DFT results

## Fe2PtNi (Cmmm), uniaxial strain ε = -2% along [001]
EAM (force field) results
cell volume per atom: 12 Å³/atom

## hcp Al
PBEsol results
cell volume per atom: 16 Å³/atom
experimental value: Al (Fm-3m): volume = 16.41 Å³/atom (diffraction)

## Ta6CN5 (P2/m), pressure: 3 GPa
PET-OMAD-S (machine-learned potential) results
cell volume per atom: 10 Å³/atom

## ordered Sn0.75Si0.25C (P-43m), (001) in-plane biaxial strain of -1.6%
SevenNet-l3i5 (machine-learned potential) results
cell volume per atom: 14 Å³/atom